DFT results

Calculations on Hf2Zr4C3N3 (Cm) with MACE-MPA-0 (machine-learned potential) yield a modulus of rigidity (Hill average) of 183.4 GPa, a Hill-averaged Young's modulus of 448.1 GPa, a ν (Hill average) of 0.221, a longitudinal acoustic velocity (polycrystalline average) of 7.574 km/s, a shear sound speed (polycrystalline) of 4.530 km/s and an elastic-constant Debye temperature T$_D$ of 645.1 K.
Calculations on TaTi2Si6 (C222) with MACE-MPA-0 (machine-learned potential) yield a modulus of rigidity (Hill average) of 131.8 GPa, a Hill-averaged Young's modulus of 322.8 GPa, a ν (Hill average) of 0.225, a longitudinal acoustic velocity (polycrystalline average) of 8.001 km/s, a shear sound speed (polycrystalline) of 4.768 km/s and an elastic-constant Debye temperature T$_D$ of 649.4 K.
Calculations on Mn (Im-3m) with MACE-MPA-0 (machine-learned potential) (remark: not the ground state) yield a modulus of rigidity (Hill average) of 77.22 GPa, a Hill-averaged Young's modulus of 189.3 GPa, a C$_{11}$ of 161.3 GPa, a C$_{12}$ of 91.63 GPa and a C$_{44}$ of 130.5 GPa. As measured, Mn (I-43m) has a Young's modulus of 201.6 GPa (298 K). As measured, Mn (α, I-43m) has a shear modulus of 79.5 GPa.
Calculations on Sc$_5$YN$_6$ (P-3m1) with PET-OMAD-S (machine-learned potential) yield a modulus of rigidity (Hill average) of 156.2 GPa, a Hill-averaged Young's modulus of 369.8 GPa, a C$_{11}$ of 400.4 GPa, a C$_{12}$ of 93.45 GPa, a C$_{13}$ of 88.80 GPa and a C$_{33}$ of 410.6 GPa.
Calculations on FePtPdNi (Cmmm) with PET-OMat-S (machine-learned potential) yield a modulus of rigidity (Hill average) of 63.60 GPa and a Hill-averaged Young's modulus of 168.1 GPa.
Calculations on MnPdNi2 (R3m) with MACE-MPA-0 (machine-learned potential) (remark: not the ground state) yield a modulus of rigidity (Hill average) of 62.29 GPa, a Hill-averaged Young's modulus of 162.1 GPa, a C$_{11}$ of 204.2 GPa, a C$_{12}$ of 75.45 GPa, a C$_{13}$ of 95.20 GPa and a C$_{33}$ of 313.1 GPa.
With PET-OMat-S (machine-learned potential), we obtain for WCd$_2$GeO$_6$ (R3) a modulus of rigidity (Hill average) of 31.63 GPa, a Hill-averaged Young's modulus of 84.96 GPa, a C$_{11}$ of 160.4 GPa, a C$_{12}$ of 87.14 GPa, a C$_{13}$ of 64.75 GPa and a C$_{33}$ of 97.37 GPa.
Calculations on Ga$_3$Se$_2$S (Cm) with PET-OMat-S+D3(BJ) (machine-learned potential) yield a modulus of rigidity (Hill average) of 20.09 GPa, a Hill-averaged Young's modulus of 49.84 GPa and a ν (Hill average) of 0.240.
With PBE, we obtain for h-ScN a modulus of rigidity (Hill average) of 70.33 GPa, a Hill-averaged Young's modulus of 184.2 GPa, a ν (Hill average) of 0.309, a longitudinal acoustic velocity (polycrystalline average) of 8.387 km/s and a shear sound speed (polycrystalline) of 4.405 km/s.
Calculations on Ru$_4$GeSi$_3$ (R3) with PET-OMat-S (machine-learned potential) yield a modulus of rigidity (Hill average) of 83.13 GPa, a Hill-averaged Young's modulus of 217.1 GPa, a C$_{11}$ of 319.4 GPa, a C$_{12}$ of 132.4 GPa, a C$_{13}$ of 109.8 GPa and a C$_{33}$ of 335.6 GPa.
Calculations on Nb$_3$HfSi$_4$ (Pmmm) with PET-OMAD-S (machine-learned potential) yield a modulus of rigidity (Hill average) of 55.18 GPa and a Hill-averaged Young's modulus of 148.0 GPa.
Calculations on CuIrV$_2$Sc$_2$ (P4/mmm) with SevenNet-l3i5 (machine-learned potential) yield a modulus of rigidity (Hill average) of 29.54 GPa, a Hill-averaged Young's modulus of 81.53 GPa, a C$_{11}$ of 142.4 GPa, a C$_{12}$ of 87.91 GPa, a C$_{13}$ of 105.2 GPa and a C$_{33}$ of 139.1 GPa.
Calculations on lonsdaleite (C) (P63/mmc) with PBEsol yield a modulus of rigidity (Hill average) of 532.8 GPa, a Hill-averaged Young's modulus of 1147 GPa, a C$_{11}$ of 1217 GPa, a C$_{12}$ of 108.0 GPa and a C$_{13}$ of 19.04 GPa. As measured, C (diamond, Fd-3m) has a shear modulus of 530 GPa and a Young's modulus of 1200 GPa (approximate value).
Calculations on Bi$_2$PdPtLa$_2$ (R3m) with PBE (remark: doubtful) yield a modulus of rigidity (Hill average) of 32.81 GPa, a Hill-averaged Young's modulus of 85.64 GPa, a C$_{11}$ of 115.7 GPa, a C$_{12}$ of 49.68 GPa, a C$_{13}$ of 54.36 GPa and a C$_{33}$ of 110.6 GPa.
With MACE-MPA-0+D3(BJ) (machine-learned potential), we obtain for Mo$_3$WS$_7$Te (P3m1) a modulus of rigidity (Hill average) of 37.97 GPa, a Hill-averaged Young's modulus of 95.20 GPa, a C$_{11}$ of 253.3 GPa, a C$_{12}$ of 56.47 GPa, a C$_{13}$ of 10.44 GPa and a C$_{33}$ of 61.89 GPa.
With MACE-MPA-0 (machine-learned potential), we obtain for Ga$_2$Ru (Fddd) (at the lattice parameters of RuAl$_2$) a modulus of rigidity (Hill average) of 91.72 GPa, a Hill-averaged Young's modulus of 241.6 GPa, a ν (Hill average) of 0.317, a longitudinal acoustic velocity (polycrystalline average) of 5.966 km/s, a shear sound speed (polycrystalline) of 3.087 km/s and an elastic-constant Debye temperature T$_D$ of 428.6 K. As measured, unstrained Ga2Ru (orthorhombic TiSi2 type, Fddd) has a Debye temperature of 450 K (ceramic, from elastic constants, ultrasonic pulse echo).
With r2SCAN, we obtain for ZnMg$_3$O$_4$ (P4/mmm) a modulus of rigidity (Hill average) of 119.2 GPa, a Hill-averaged Young's modulus of 291.6 GPa, a C$_{11}$ of 345.8 GPa, a C$_{12}$ of 66.99 GPa and a C$_{13}$ of 113.1 GPa.
Calculations on VWCr$_2$N$_4$ (P3m1) with MACE-MPA-0 (machine-learned potential) yield a modulus of rigidity (Hill average) of 117.5 GPa, a Hill-averaged Young's modulus of 307.9 GPa, a C$_{11}$ of 446.3 GPa, a C$_{12}$ of 192.7 GPa, a C$_{13}$ of 171.3 GPa and a C$_{33}$ of 468.2 GPa.
With PET-OMat-S (machine-learned potential), we obtain for SnMg$_4$Se$_4$Te (R3m) a modulus of rigidity (Hill average) of 33.07 GPa, a Hill-averaged Young's modulus of 82.30 GPa, a C$_{11}$ of 95.25 GPa, a C$_{12}$ of 32.22 GPa, a C$_{13}$ of 32.41 GPa and a C$_{33}$ of 98.25 GPa.
Calculations on Sr2SeSO2 (R3m) with SevenNet-l3i5 (machine-learned potential) yield a modulus of rigidity (Hill average) of 18.99 GPa, a Hill-averaged Young's modulus of 49.16 GPa, a C$_{11}$ of 70.31 GPa, a C$_{12}$ of 31.75 GPa, a C$_{13}$ of 22.80 GPa and a C$_{33}$ of 64.52 GPa.
With PET-OMAD-S (machine-learned potential), we obtain for PbCa$_3$S (Pm-3m) (at a pressure of 1 GPa) a modulus of rigidity (Hill average) of 29.20 GPa, a Hill-averaged Young's modulus of 70.39 GPa, a C$_{11}$ of 107.1 GPa, a C$_{12}$ of 6.21 GPa, a C$_{44}$ of 19.91 GPa and a ν (Hill average) of 0.205.
With r2SCAN, we obtain for cubic GeTiO$_3$ a modulus of rigidity (Hill average) of 92.31 GPa, a Hill-averaged Young's modulus of 240.1 GPa, a C$_{11}$ of 345.4 GPa, a C$_{12}$ of 127.9 GPa and a C$_{44}$ of 82.74 GPa.
With SevenNet-l3i5 (machine-learned potential), we obtain for Co$_3$Nb$_3$GeSi$_2$ (P-6) a modulus of rigidity (Hill average) of 72.05 GPa, a Hill-averaged Young's modulus of 193.8 GPa, a C$_{11}$ of 276.0 GPa, a C$_{12}$ of 147.2 GPa, a C$_{13}$ of 187.6 GPa and a C$_{33}$ of 290.4 GPa.
With MACE-MPA-0 (machine-learned potential), we obtain for AlCNi$_3$ (Pm-3m) a modulus of rigidity (Hill average) of 67.18 GPa, a Hill-averaged Young's modulus of 179.8 GPa, a C$_{11}$ of 333.5 GPa, a C$_{12}$ of 110.9 GPa and a C$_{44}$ of 47.32 GPa.
Calculations on hexagonal CdTe (relaxed from Cmc2_1) with PET-OMat-S (machine-learned potential) yield a modulus of rigidity (Hill average) of 12.69 GPa, a Hill-averaged Young's modulus of 33.65 GPa, a C$_{11}$ of 50.39 GPa, a C$_{12}$ of 26.45 GPa, a C$_{13}$ of 19.64 GPa and a C$_{33}$ of 57.97 GPa. In experiments on CdTe (F-43m), the shear modulus is 14.2 GPa. In experiments on CdTe (cubic, F-43m), the Young's modulus is 36.52 GPa.
With PET-MAD-S 1.6 (machine-learned potential), we obtain for PbGe$_7$ (Amm2) a modulus of rigidity (Hill average) of 28.04 GPa, a Hill-averaged Young's modulus of 71.77 GPa, a ν (Hill average) of 0.280, a longitudinal acoustic velocity (polycrystalline average) of 3.957 km/s, a shear sound speed (polycrystalline) of 2.187 km/s and an elastic-constant Debye temperature T$_D$ of 247.0 K.
Calculations on zinc-blende GaP (F-43m) with r2SCAN yield a modulus of rigidity (Hill average) of 56.01 GPa, a Hill-averaged Young's modulus of 139.2 GPa, a C$_{11}$ of 142.9 GPa, a C$_{12}$ of 64.05 GPa and a C$_{44}$ of 70.84 GPa. In experiments on GaP (F-43m), the shear modulus is 55.3 GPa (isotropic average of measured elastic constants), the Young's modulus is 142 GPa, the C11 is 141.2 GPa (cubic ZnS structure), the C12 is 62.5 GPa (cubic, single crystal) and the C44 is 70.47 GPa (zincblende, single crystal, 300 K, n-type, 1-8e16 cm-3).
With PET-OMat-S (machine-learned potential), we obtain for Ta3MoO6 (R3) a modulus of rigidity (Hill average) of 34.58 GPa, a Hill-averaged Young's modulus of 98.60 GPa, a C$_{11}$ of 231.1 GPa, a C$_{12}$ of 218.8 GPa, a C$_{13}$ of 193.3 GPa and a C$_{33}$ of 331.1 GPa.
With GFN1-xTB (tight binding), we obtain for rock-salt GaAs a modulus of rigidity (Hill average) of 20.75 GPa, a Hill-averaged Young's modulus of 56.51 GPa, an E − E$_{WZ}$ of 209.0 meV atom⁻¹, a ν (Hill average) of 0.362, a longitudinal acoustic velocity (polycrystalline average) of 3.956 km/s and a shear sound speed (polycrystalline) of 1.842 km/s. Experimentally, GaAs (F-43m) has a Young's modulus of 118 GPa, a Poisson's ratio of 0.23, a longitudinal speed of sound of 5150 m/s and a transverse speed of sound of 3.35 km/s (300 K). Experimentally, GaAs (zincblende, F-43m) has a shear modulus of 48.8 GPa (isotropic polycrystal average).
With r2SCAN+rVV10, we obtain for MoWTe$_4$ (P-6m2) a modulus of rigidity (Hill average) of 31.01 GPa, a Hill-averaged Young's modulus of 73.87 GPa, a C$_{11}$ of 133.9 GPa, a C$_{12}$ of 29.64 GPa and a C$_{13}$ of 11.26 GPa.
Calculations on PtFeMn (P3m1) with SevenNet-0 (machine-learned potential) yield a modulus of rigidity (Hill average) of 86.03 GPa, a Hill-averaged Young's modulus of 231.6 GPa, a C$_{11}$ of 536.1 GPa, a C$_{12}$ of 351.0 GPa, a C$_{13}$ of 48.78 GPa and a C$_{33}$ of 410.7 GPa.
With PET-OMat-S (machine-learned potential), we obtain for HfV3O8 (C2/m) a modulus of rigidity (Hill average) of 107.8 GPa and a Hill-averaged Young's modulus of 277.9 GPa.